Computed values

AlB2P3 (Cmcm) (at 3 GPa) was studied in LDA, where its volume equals 15.3 Å^3/atom.

Within PBE+U, Eu₄IrCd (F4̄3m) is found to have a volume of 32.7 Å^3/atom.

Within vdW-DF-cx, TaWS₂Se₂ (P6̄m2) is found to have a volume of 19.7 Å^3/atom.

Experimentally, V2O5 (Pmmn) has a volume of 12.65 Å³/atom (diffraction). V₂O₅ (divanadium pentoxide) (Cmmm) was studied in PET-OMAD-S (machine-learned potential), where its volume equals 11.3 Å^3/atom.

NbMoSe₂Te₂ (P3m1) was studied in rev-vdW-DF2, where its volume equals 23.5 Å^3/atom.

RbNaFeO₂ (C2/c) was studied in PBE+U, where its volume equals 16.8 Å^3/atom.

Within SevenNet-l3i5 (machine-learned potential), Sn₂HfTiO₆ (Amm2) is found to have a volume of 14.0 Å^3/atom.

Within PET-OMat-S+D3(BJ) (machine-learned potential), AuScBr₄ (C2/m) is found to have a volume of 29.2 Å^3/atom.